First-principles data

Q: What does r2SCAN meta-GGA give for BaIn₂P₂ [R3̄m, no. 166]?
A: The lattice constant a is 4.201 Å, the lattice constant c is 27.60 Å, the density is 5.066 g/cm³ and the mean distance to the nearest neighbour is 2.771 Å.

Task: estimate the r2SCAN meta-GGA result for Cu₂B₂S₃Se [C2, no. 5] (under biaxial strain of +2% in the (001) plane, other dimensions fixed).
Answer: lowest optical phonon at the zone centre (negative if imaginary) 89.93 cm⁻¹, mean electronic relative permittivity 8.009 and long-wavelength refractive index (mean over directions) 2.830

Q: What does HISS give for Hg₃ZnS₃Te [R3m, no. 160]?
A: The mean electron mass is 0.10 m_e.

Task: estimate the r2SCAN+D3(BJ)-ATM result for Cu2GeS2Se [Imm2] (-1% biaxial strain in the (001) plane).
Answer: energy relative to the unstrained cell 1.156 meV/atom and mean in-plane stress, positive in tension -0.981 GPa

Task: estimate the PET-OMat-S (machine-learned potential) result for Ag2HgSnSTe3 [Cm] (remark: without LO-TO splitting).
Answer: top optical phonon 277 cm-1

Task: estimate the BEEF-vdW result for NbWTiC₃ [P3m1, no. 156].
Answer: energy of formation 0.04 eV/atom

Q: What does HSE06+D3(BJ) give for 2H-tungsten disulfide [P6₃/mmc, no. 194] (uniaxially strained by +1% along [112̄0])?
A: The calculated band gap is 1.55 eV.
Experimentally, WS2 (layered van der Waals crystal, P63/mmc) has a band gap of 1.4 eV (300 K, ionic liquid-gated ambipolar transistor transfer curves).

Task: estimate the vdW-DF2 result for RhPSe [P2₁3, no. 198].
Answer: calculated smallest direct gap 1.257 eV